Relaxed structures from a DFT study of β-Ga2O3 (C2/m) with As on 1.67% of the Ga sites (6.3×10²⁰ cm⁻³); periodic array of neutral dopants, site beside 6 O, at the undoped r2SCAN lattice

They can include metastable forms, forms that only their symmetry keeps from distorting, and reference structures, such as a clean host or a free molecule. Many lattices were held, and may come from another functional.

A doped cell (1 As, 59 Ga and 90 O atoms), relaxed in r2SCAN on the undoped crystal's lattice:
150
Lattice="7.5168 7.5993 -5.6385 7.5168 -7.5993 -5.6385 -10.8679 0 -5.6456" pbc="T T T"
Ga 4.863 -0.003 -15.252
O 1.585 -0.002 -14.72
O 5.328 -0.006 -13.481
Ga 2.061 -3.036 -12.947
Ga 2.061 -0.004 -12.947
Ga 2.066 3.037 -12.948
O 3.06 -1.52 -12.656
O 9.205 -0.003 -12.661
O 3.054 1.512 -12.656
Ga -1.149 -3.035 -12.333
Ga 4.968 -1.52 -12.323
Ga -1.149 -0.004 -12.333
Ga 11.111 -0.005 -12.338
Ga 4.963 1.514 -12.329
Ga -1.134 3.024 -12.311
O 0.734 -3.036 -11.637
O 6.866 -1.52 -11.634
O 0.734 -0.004 -11.637
O 12.994 -0.008 -11.627
O 6.868 1.473 -11.641
O 0.746 3.027 -11.622
O -1.323 -4.556 -10.932
O 4.804 -3.034 -10.926
O -1.322 -1.52 -10.937
O 10.94 -1.52 -10.937
O 4.804 -0.006 -10.926
O -1.323 1.517 -10.932
O 10.944 1.514 -10.93
O 4.801 3.023 -10.914
O -1.319 4.558 -10.919
Ga 6.721 3.003 -10.286
Ga 0.57 -4.557 -10.235
Ga 6.7 -3.031 -10.243
Ga 0.569 -1.52 -10.246
Ga 12.819 -1.52 -10.224
Ga 6.7 -0.009 -10.243
Ga 0.57 1.518 -10.235
Ga 12.818 1.518 -10.229
Ga 0.561 4.554 -10.224
O -3.66 -6.093 -9.929
O 2.475 -4.554 -9.895
O -3.644 -3.034 -9.915
O 8.612 -3.037 -9.905
O 2.474 -1.52 -9.891
O -3.644 -0.006 -9.915
O 8.612 -0.003 -9.905
O 2.475 1.514 -9.895
O 8.63 3.046 -9.892
O -3.66 3.053 -9.929
O 2.458 4.544 -9.888
O -3.656 6.079 -9.909
Ga 3.472 -6.073 -9.615
Ga -2.669 -4.57 -9.636
Ga 3.476 -3.037 -9.617
Ga -2.638 -1.52 -9.613
Ga 9.613 -1.52 -9.62
Ga 3.476 -0.002 -9.617
Ga -2.669 1.53 -9.636
Ga 9.613 1.512 -9.615
Ga 3.472 3.033 -9.615
Ga -2.654 4.563 -9.613
Ga 3.436 6.079 -9.634
O 0.192 -6.072 -9.072
O -5.926 -4.557 -9.087
O 6.352 -4.564 -9.088
O 0.213 -3.036 -9.091
O -5.927 -1.52 -9.082
O 6.334 -1.52 -9.078
O 0.213 -0.003 -9.091
O -5.926 1.517 -9.087
O 6.352 1.524 -9.088
O 0.192 3.032 -9.072
O -5.932 4.561 -9.081
O 0.2 6.079 -9.071
O 6.384 4.573 -9.047
O 3.983 -6.088 -7.85
O -2.238 -4.586 -7.864
O -2.238 1.546 -7.864
O 3.983 3.049 -7.85
O 3.96 6.079 -7.866
O 10.092 -4.553 -7.842
O 3.95 -3.033 -7.843
O -2.152 -1.52 -7.843
O 10.087 -1.52 -7.847
O 3.95 -0.006 -7.843
O 10.092 1.514 -7.842
O 10.13 4.539 -7.8
O -2.189 4.566 -7.843
Ga 0.687 -6.082 -7.306
Ga 6.818 -4.56 -7.313
Ga 0.699 -3.066 -7.325
Ga -5.444 -1.52 -7.305
Ga 6.812 -1.52 -7.306
Ga 0.699 0.026 -7.325
Ga -5.451 1.523 -7.31
Ga 6.818 1.52 -7.313
Ga 0.687 3.042 -7.306
Ga 0.683 6.079 -7.301
Ga 6.839 4.554 -7.245
O 7.829 -6.072 -7.02
O 1.714 -4.578 -7.033
O -4.455 -3.046 -7.033
O 7.812 -3.039 -7.023
O 1.645 -1.52 -6.957
O -4.455 0.006 -7.033
O 7.812 -0.001 -7.023
O 1.714 1.538 -7.033
O -4.463 3.047 -7.017
O 7.829 3.032 -7.02
O 1.688 4.562 -7.023
O 7.832 6.079 -6.996
Ga 3.609 -4.567 -6.695
Ga -2.539 -3.051 -6.697
Ga -8.641 -1.52 -6.678
Ga 3.581 -1.52 -6.684
Ga -2.539 0.012 -6.697
Ga -8.651 1.536 -6.673
Ga 3.609 1.528 -6.695
Ga -2.554 3.046 -6.69
Ga 3.594 4.565 -6.7
O -0.665 -3.278 -6.105
O -0.665 0.239 -6.105
O 5.49 -4.563 -6
O -6.768 -1.52 -5.981
O 5.481 -1.52 -5.997
O -6.771 1.533 -5.984
O 5.49 1.523 -6
O -0.649 3.087 -6.002
O 5.477 4.567 -5.988
O 3.442 -3.047 -5.295
O -2.803 -1.52 -5.338
O -8.836 0.002 -5.28
O 3.442 0.008 -5.295
O -2.715 1.537 -5.276
O 3.427 3.045 -5.291
Ga 5.325 -3.035 -4.6
Ga -6.956 0.005 -4.585
Ga 5.325 -0.004 -4.6
Ga -0.795 1.557 -4.647
Ga 5.301 3.041 -4.591
As -0.731 -1.52 -4.524
O 1.114 1.514 -4.253
O -5.058 0.016 -4.25
O 1.213 -1.52 -4.095
Ga 2.096 3.048 -3.977
Ga 2.176 -3.078 -3.937
Ga 2.176 0.038 -3.937
O -1.133 -0.014 -3.408
O 2.613 0.021 -2.161
Ga -0.678 0.006 -1.607

A doped cell (1 As, 59 Ga and 90 O atoms), relaxed in r2SCAN on the undoped crystal's lattice:
150
Lattice="7.5168 7.5993 -5.6385 7.5168 -7.5993 -5.6385 -10.8679 0 -5.6456" pbc="T T T"
Ga 4.865 -0.002 -15.251
O 1.619 0.009 -14.712
O 5.341 0.008 -13.48
Ga 2.087 -3.043 -12.943
Ga 2.087 0.003 -12.943
Ga 2.084 3.052 -12.948
O 3.079 -1.52 -12.658
O 3.074 1.529 -12.662
O 9.138 0.025 -12.583
Ga -1.131 -3.045 -12.326
Ga 4.985 -1.52 -12.326
Ga -1.131 0.005 -12.326
Ga 4.971 1.533 -12.316
Ga -1.15 3.051 -12.324
Ga 11.034 0.044 -12.196
O 0.759 -3.052 -11.635
O 6.855 -1.52 -11.617
O 0.759 0.013 -11.635
O 12.975 -0.011 -11.631
O 6.85 1.527 -11.625
O 0.761 3.07 -11.625
O -1.293 -1.52 -10.963
O -1.301 -4.568 -10.933
O 4.804 -3.045 -10.929
O 4.804 0.005 -10.929
O -1.301 1.528 -10.933
O 10.93 1.531 -10.887
O 4.81 3.058 -10.939
O -1.321 4.565 -10.929
O 10.923 -1.52 -10.818
Ga 6.692 3.05 -10.251
Ga 0.598 -4.575 -10.244
Ga 6.682 -3.045 -10.229
Ga 0.585 -1.52 -10.235
Ga 12.824 -1.52 -10.216
Ga 6.682 0.005 -10.229
Ga 0.598 1.536 -10.244
Ga 12.839 1.522 -10.222
Ga 0.559 4.582 -10.229
O -3.642 -6.081 -9.918
O 2.507 -4.602 -9.903
O -3.66 -3.055 -9.945
O 8.585 -3.048 -9.863
O 2.495 -1.52 -9.907
O -3.66 0.015 -9.945
O 8.585 0.008 -9.863
O 2.507 1.562 -9.903
O -3.642 3.041 -9.918
O 8.6 3.043 -9.886
O -3.647 6.079 -9.906
O 2.511 4.671 -9.816
Ga -2.673 -1.52 -9.721
Ga -2.646 -4.561 -9.641
Ga 3.476 -3.054 -9.621
Ga 9.564 -1.52 -9.566
Ga 3.476 0.015 -9.621
Ga -2.646 1.521 -9.641
Ga 9.586 1.526 -9.588
Ga 3.513 3.081 -9.606
Ga -2.652 4.562 -9.613
As 3.665 6.079 -9.451
O 0.233 -6.094 -9.084
O -5.919 -4.559 -9.079
O 6.32 -4.572 -9.074
O 0.258 -3.054 -9.094
O -5.912 -1.52 -9.073
O 6.324 -1.52 -9.07
O 0.258 0.015 -9.094
O -5.919 1.52 -9.079
O 6.32 1.532 -9.074
O 0.233 3.054 -9.084
O -5.898 4.55 -9.074
O 6.313 4.582 -9.097
O 0.191 6.079 -9.055
O -2.076 -1.52 -8.019
O -2.158 -4.571 -7.874
O -2.158 1.531 -7.874
O 3.938 -6.114 -7.819
O 10.094 -4.57 -7.827
O 3.961 -3.045 -7.849
O 10.101 -1.52 -7.824
O 3.961 0.005 -7.849
O 10.094 1.53 -7.827
O 3.938 3.074 -7.819
O -2.176 4.552 -7.841
O 10.081 4.564 -7.843
O 3.64 6.079 -7.64
Ga 0.655 -6.062 -7.299
Ga 6.813 -4.561 -7.305
Ga 0.734 -3.047 -7.323
Ga -5.423 -1.52 -7.295
Ga 6.816 -1.52 -7.304
Ga 0.734 0.007 -7.323
Ga -5.433 1.508 -7.309
Ga 6.813 1.522 -7.305
Ga 0.655 3.023 -7.299
Ga 6.79 4.561 -7.316
Ga 0.684 6.079 -7.281
O 7.804 -6.088 -7.021
O 1.706 -4.576 -7.022
O -4.423 -3.039 -7.033
O 7.818 -3.042 -7.018
O 1.712 -1.52 -7.031
O -4.423 -0.001 -7.033
O 7.818 0.002 -7.018
O 1.706 1.537 -7.022
O -4.443 3.031 -7.024
O 7.804 3.049 -7.021
O 7.795 6.079 -7.02
O 1.621 4.534 -6.945
Ga -2.473 -3.01 -6.798
Ga -2.473 -0.029 -6.798
Ga 3.603 -4.561 -6.697
Ga -8.678 -1.52 -6.698
Ga 3.609 -1.52 -6.693
Ga -8.667 1.508 -6.685
Ga 3.603 1.521 -6.697
Ga -2.546 3.026 -6.678
Ga 3.517 4.515 -6.558
O 5.475 -4.571 -5.996
O -0.582 -3.096 -6.024
O -6.771 -1.52 -5.986
O 5.481 -1.52 -5.994
O -0.582 0.057 -6.024
O -6.756 1.489 -5.986
O 5.475 1.531 -5.996
O -0.667 3.033 -5.987
O 5.458 4.571 -5.993
O -2.54 -1.52 -5.605
O 3.423 -3.041 -5.287
O -8.838 -0.006 -5.291
O 3.423 0.001 -5.287
O -2.707 1.502 -5.301
O 3.414 3.029 -5.248
Ga -0.815 -1.52 -4.677
Ga 5.298 -3.041 -4.588
Ga -6.958 -0.022 -4.591
Ga 5.298 0.001 -4.588
Ga -0.825 1.509 -4.612
Ga 5.322 3.037 -4.584
O 1.086 -1.52 -4.275
O -5.006 -0.111 -4.178
O 1.083 1.517 -4.248
Ga 2.084 -3.037 -3.981
Ga 2.084 -0.002 -3.981
Ga -4.004 1.478 -3.968
Ga 2.07 3.033 -3.95
O -1.204 -0.023 -3.458
O 2.564 -0.004 -2.204
Ga -0.727 -0.001 -1.677
